| formula | symmetry | case | functional | remark | result | experiment |
|---|---|---|---|---|---|---|
| Ag₂SiO₃ | P2₁/c, no. 14 | - | r²SCAN | - | volume 13.6 Å³/atom | Ag2SiO3 (P212121): volume = 13.35 Å³/atom (diffraction) |
| Zr8S | P63/mcm | - | r²SCAN | - | net moment 0.00 μB/atom | - |
| Bi₂Pd₂TiSr | I-42d, no. 122 | (0 0 1)-oriented surface | r²SCAN | may be polar | surface energy 0.85 J/m2 | - |
| Pt3HfO8 | P2/m | - | HSE | - | calculated band gap 2.80 eV | - |
| Ni₃Mg₂O₆ | C2, no. 5 | - | r²SCAN+U | the magnetic order is undecided | largest atomic moment 1.63 μB; magnetisation 0.00 T; lead of parallel spins over the best other order -30 meV per magnetic atom | - |
| BiZnSb | P4₁2₁2, no. 92 | - | HSE | - | calculated least direct gap 0.74 eV | - |
| HfSe₂O₆ | P-3, no. 147 | - | r²SCAN+rVV10 | - | lowest optical vibration at Γ 72 cm⁻¹; highest vibration at Γ, with the longitudinal shift 943 cm⁻¹ | - |
| GaCs₂P | Fmmm, no. 69 | - | r²SCAN | - | volume 37.6 Å³/atom | - |
| GaY₃C | Pm-3m, no. 221 | - | LDA | - | shear modulus 69 GPa; Young's modulus 163 GPa | - |
| CoNiP6 | C2/m | (010) surface, no spin | r²SCAN | - | work function 5.29 eV | - |
| MnLa₃O₇ | Cmcm, no. 63 | - | r²SCAN | - | shear modulus 56 GPa; Young's modulus 146 GPa | - |
| Ti₃Mg₂O₈ | P-1, no. 2 | - | PBE0 | - | volume 10.5 Å³/atom | - |
| Ta₃Al₅La₂Sr₆O₂₄ | R-3m, no. 166 | - | MPB, on r²SCAN with the gap of HSE06 | - | shortest wavelength at which a waveguide's dispersion is anomalous 576 nm | - |
| BaCaCeO4 | Pmc21 | - | r²SCAN | - | volume 16.6 Å³/atom | - |
| PtYSb | F-43m, no. 216 | temperature: 300, mass of: Pt, mass: 58.7 | Boltzmann equation in PET-MAD, on a structure that the potential relaxed and DFT didn't, with Pt's mass set to 58.7 | - | mean lattice thermal conductivity at 300 K by the Boltzmann equation in a learned potential, with one element's mass changed 7.18 W/(m K); lattice thermal conductivity in its best direction at 300 K by the Boltzmann equation in a learned potential, with one element's mass changed 7.18 W/(m K); lattice thermal conductivity in its worst direction at 300 K by the Boltzmann equation in a learned potential, with one element's mass changed 7.18 W/(m K); ratio of the best direction's lattice thermal conductivity to the worst's at 300 K by the Boltzmann equation in a learned potential, with one element's mass changed 1.00; mean lattice thermal conductivity with one isotope of each element at 300 K by the Boltzmann equation in a learned potential, with one element's mass changed 7.21 W/(m K); mean width of the phonons, as a share of their frequency, at 300 K by the Boltzmann equation in a learned potential, with one element's mass changed 1.35 % | - |
| ZrLa₂Se₅ | Pnma, no. 62 | - | r²SCAN+rVV10 | - | density 6.39 g/cm³; energy above competing phases -41 meV/atom; cohesive energy 5.60 eV/atom | - |